First-principles data

We ran r2SCAN+rVV10 on SiSb2Te4 [#166] and found that its E_form is -0.02 eV/atom.
We ran HSE06+D3(BJ) on Sc2SiGeSe6 [#146] (-3% equibiaxial strain in (0001)) and found that its theoretical smallest direct gap is 1.915 eV, its strain energy is 17.76 meV per atom and its average in-plane stress (tensile positive) is -4.269 GPa.
We ran vdW-DF3-opt1 on RhPdAs [F-43m] and found that its elastic modulus C44 is 48.43 GPa and its polycrystalline Poisson's ratio ν (Hill average) is 0.452.
When K2Na2ThS4 [#12] is calculated with r2SCAN, the theoretical smallest direct gap is 3.124 eV.
We ran HSE06 on SrRuO3 [#74] and found that its atomic volume is 12.0 Å^3/atom. In experiments on SrRuO3 (Pnma), the volume is 12.08 Å³/atom (diffraction).
When Mn2Sb [#129] is calculated with MS-B86bl (remark: not the ground state), the DOS within ~0.2 eV of EF is 0.557 states/eV per atom, the degree of spin polarisation around EF is -11.99 % and the maximum atom-resolved spin moment is 3.798 μB. In the lab, Mn2Sb (P4/nmm) shows an ordered moment of 2.13 μB (Cu2Sb type, for Mn, M(I) site).
We ran r2SCAN-L on NbW2Mo9 [Immm] and found that its DOS within ~0.4 eV of EF is 0.577 states/eV per atom.
We ran B3LYP on MgZnSeS [P1] (-1.2% biaxial strain in the (001) plane) and found that its theoretical smallest direct gap is 3.268 eV.